Simulation summary

r2SCAN run on skutterudite LaOs4Sb12 finished: volume = 24 Å³ per atom
r2SCANh run on half-Heusler LuPtBi in F-43m finished: volume = 24 Å³ per atom
r2SCAN run on Sn3Y5 in P63/mcm, hexagonal finished: volume = 29 Å³ per atom; vs experimental value: volume 28.03 Å³/atom (diffraction)
B3LYP run on A15 AuZr3 in Pm-3n, cubic finished: volume = 22 Å³ per atom; vs experimental value: volume 20.64 Å³/atom (diffraction)
OFR2 run on A15 GaMo3 finished: volume = 15 Å³ per atom; vs experimental value: volume 15.06 Å³/atom (40 K, diffraction)
rVV10 run on CaFe2O4-type strontium indate finished: volume = 14 Å³ per atom; vs experimental value: volume 13.10 Å³/atom (diffraction)
r2SCAN+D4 run on ThSi (thorium monosilicide) in Pnma, orthorhombic finished: volume = 24 Å³ per atom; vs experimental value: volume 24.08 Å³/atom (diffraction)
optB88-vdW run on mullite-type Bi2Fe4O9 finished: volume = 14 Å³ per atom; vs experimental value: volume 13.43 Å³/atom (diffraction)
revPBE run on cubic Laves phase lanthanum dialuminide in Fd-3m, cubic finished: volume = 23 Å³ per atom
PBE run on AlCTa2 MAX phase finished: volume = 14 Å³ per atom
r2SCAN run on CsIO3 (cesium iodate) in R3m, rhombohedral finished: volume = 21 Å³ per atom; vs experimental value: volume 20.37 Å³/atom (296 K, diffraction)
BEEF-vdW run on α-titanium aluminum carbide 312 finished: volume = 13 Å³ per atom
optB86b-vdW run on Ge2Na2S6Zn in Cc, monoclinic finished: volume = 23 Å³ per atom; vs experimental value: volume 22.68 Å³/atom (293 K, diffraction)
r2SCAN run on CsCeCdSe3 in Cmcm finished: volume = 34 Å³ per atom; vs experimental value: volume 32.91 Å³/atom (153 K, diffraction)
BEEF-vdW run on cubic BaSnO3 in Pm-3m finished: volume = 15 Å³ per atom; vs experimental value: volume 13.87 Å³/atom (diffraction)
PBE+D3 run on antiferroelectric potassium cyanide finished: volume = 22 Å³ per atom